A sheet of InSb<sub>3</sub>S<sub>6</sub> was studied in PBE+D3(BJ) (remark: doubtful), where its EA equals 4.65 eV. SiSn in I-4m2 was studied in PBEsol, where its DOS near E<sub>F</sub> (about ±0.2 eV) equals 0.404 states/eV per atom and its mean Fermi velocity ⟨v<sub>F</sub>⟩ equals 12.41 10⁵ m/s. AlInPAs in R3m was studied in PBE, where its hole effective mass m<sub>h</sub>* harmonically averaged over directions equals 0.175 m_e. In the lab, CoPt (P4/mmm) shows a band gap of 0 eV (metallic, no gap). Within PBE, L11 CoPt (FM) is found to have a calculated band gap of 0.00 eV. Experimentally, Ti2Ni (Fd-3m) at ambient pressure has a = 11.319 Å (X-ray and neutron powder diffraction). Within PBEsol, Ti2Ni in Fd-3m (at 4.5 GPa) (remark: doubtful: the cell may not be fully relaxed) is found to have a unit cell dimension a of 11.04 angstrom, a mass density of 6.100 g/cc, a nearest-neighbor distance averaged over all atoms of 2.482 angstrom, a shortest bond length from Ni to its first coordination sphere of 2.422 angstrom, a d<sub>max</sub> from Ni to its first coordination shell of 2.837 angstrom and a volumetric change of -2.765 %. 24R-SiC in R3m (+1.5% uniaxial strain along [0001], other dimensions held) was studied in PET-MAD-S 1.6 (machine-learned potential), where its ΔE vs. the undeformed cell equals 3.447 meV/atom and its uniaxial tensile stress (negative in compression) equals 7.186 GPa. ordered In<sub>0.75</sub>Al<sub>0.25</sub>P in No. 8 (uniaxially strained by -2.4% along [001], zero transverse strain) was studied in PBE, where its ΔE vs. the undeformed cell equals 5.877 meV/atom and its uniaxial tensile stress (negative in compression) equals -2.963 GPa. Experimentally, Si0.5Ge0.5 (diamond-type random alloy, Fd-3m) has a highest zone-centre phonon of 490 cm⁻¹ (film, 300 K, Raman scattering). Within PET-OMat-S (machine-learned potential), zinc blende Si<sub>0.5</sub>Ge<sub>0.5</sub> (P = 1 GPa) (remark: without LO-TO splitting) is found to have a top zone-centre optical mode of 404 cm^-1. NbTi<sub>3</sub>Si<sub>8</sub> in No. 25 (ε_[100] = -1%, uniaxial) was studied in PBEsol, where its unit cell dimension a equals 3.484 angstrom, its unit-cell parameter b equals 3.583 angstrom, its unit-cell edge length c equals 13.47 angstrom, its mass density equals 4.553 g/cc, its nearest-neighbor distance averaged over all atoms equals 2.491 angstrom and its shortest bond length from Si to its first coordination sphere equals 2.397 angstrom. Within PET-OMAD-S (machine-learned potential), ordered Ba<sub>0.5</sub>Sr<sub>0.5</sub>TiO<sub>3</sub> in No. 38 is found to have a V/N of 12.3 A^3/atom. ordered ZnBr<sub>1.5</sub>I<sub>0.5</sub> in No. 187 was studied in PET-MAD-S 1.6 (machine-learned potential), where its V/N equals 30.2 A^3/atom. A sheet of ZnGeBr<sub>6</sub> was studied in LDA, where its EA equals 5.54 eV. K2TaNbO6 in P4/mmm (at 2 GPa) was studied in PBEsol (remark: doubtful), where its hole effective mass m<sub>h</sub>* harmonically averaged over directions equals 1.448 m_e. In experiments on unstrained Mo0.5W0.5S2 (alloy, 2H, P63/mmc), the smallest direct gap is 1.94 eV (80 K, reflectance spectroscopy). WMoS4 in P-6m2 (+2% uniaxial strain along [11-20]) was studied in GFN1-xTB (tight binding) (remark: doubtful: it relaxed to a cell whose proportions differ from the given one's by over 8%), where its calculated E<sub>g</sub>^dir equals 1.033 eV. Within LDA, GaAlN2 in Pmc21 is found to have a calculated E<sub>g</sub>^dir of 3.208 eV. Within Stillinger-Weber (force field), ordered Cd<sub>0.5</sub>Hg<sub>0.5</sub>S<sub>0.5</sub>Se<sub>0.5</sub> in No. 160 (under biaxial strain of -1% in the (0001) plane) is found to have a ΔE vs. the undeformed cell of 1.925 meV/atom and a mean in-plane stress (negative in compression) of -1.183 GPa.